First-principles data

- MgV2O2(PO4)2 (C2/m): r2SCAN+U magnetization M 0.00 μB/atom
- NaBa2LaTe4 (#122), NM calculation: r2SCAN+rVV10 enthalpy of formation -1.70 eV/atom
- stumpflite (PtSb): derived from r2SCAN and from the RPA on formation and cohesion (on PBE's orbitals) random-phase approximation (RPA) correction to the energy of formation 0.01 eV/atom
- BeCO3 (P3121): r2SCAN calculated direct gap Eg^dir 6.79 eV
- LuTaCS (#160): PBE magnetization M 0.00 μB/atom
- V3CN (#70): r2SCAN magnetization M 0.00 μB/atom
- BaMn3O4 (#4): r2SCAN+U crystallographic density Dx 4.81 g/cm3
- PtAs2 (#205): PBE enthalpy of formation -0.52 eV/atom [measured: formation enthalpy = -176 kJ/mol (give or take 0.051, at 298 K, from decomposition pressures by torsion effusion)]
- KCr2H5 (#44): r2SCAN atomic volume 11.7 Å³ per atom
- PtBi2 (#12): r2SCAN+rVV10 crystallographic density Dx 13.29 g/cm3, cohesive energy Ec 3.95 eV/atom, electronic DOS g(EF) 0.357 per eV per atom [measured: PtBi2 (pyrite, Pa-3): density = 13.526 g/cm³ (298 K)]
- Bi3O4Cl (#123): HSE06 calculated bandgap energy 1.90 eV [measured: Bi3O4Cl (C2/c): band gap = 3.16 eV (powder, optical absorption edge)]
- K2Mg5AlPb2 (#139): r2SCAN crystallographic density Dx 3.73 g/cm3, energy above the convex hull of competing phases -7 meV per atom, cohesive energy Ec 2.12 eV/atom, electronic DOS g(EF) 0.29 per eV per atom